Computed values

crystal, symmetry, system, theory, remark, result, measured
Cs3VO4 (cesium orthovanadate), I-42m, -, PET-MAD-S 1.6 (machine-learned potential), -, V/N 25.7 Å³/atom, -
defect chalcopyrite cadmium thiogallate, I-4, -, WC, -, computed band gap E_g 2.17 eV, band gap 3.44 eV
Al8S3Se3Te2, Cm, "(100) biaxial strain, ε = -0.75%", PBE0@PBE, -, computed band gap E_g 2.48 eV, -
1T-titanium diselenide, -, -, PBE+D3(BJ), -, V/N 20.5 Å³/atom, volume 21.60 Å³/atom (diffraction)
MoSe2Te2W, P-6m2, "(0001) biaxial strain, ε = -1.5%", PBE+D3(BJ), -, ε_⊥ (normal to the (0001) plane) 0.640 %, -
In2O3 (indium sesquioxide), Pbca, -, PBEsol, -, conduction-band effective mass 0.15 m_e, In2O3 (Ia-3): electron mass 0.3 m_e (density-of-states)
Ga3N4Sb, Cm, -, HSE06@PBE, -, computed smallest direct gap 1.971 eV, -
A-type yttrium(III) oxide, -, at 10 gigapascals, GW (G0W0@PBE), -, computed smallest direct gap 6.286 eV, Y2O3 (Ia-3) at ambient pressure: band gap 5.6 eV (approximate)
Fe (iron), Fm-3m, -, WC, doubtful, density of states within about 0.2 eV of the Fermi energy 1.603 states/eV per atom; average electron speed at the Fermi level 3.781 10⁵ m/s, -
AlInN4ScY, Cm, -, PBE, -, V/N 12.3 Å³/atom, -
CaHfO3 (calcium hafnate), Pm-3m, fixed CaTiO3 cell, PBE, -, computed band gap E_g 3.88 eV, -
O6Si2Ti, C2, -, PBE+SOC, -, directional harmonic mean hole mass ⟨1/m_h*⟩⁻¹ 2.761 m_e, -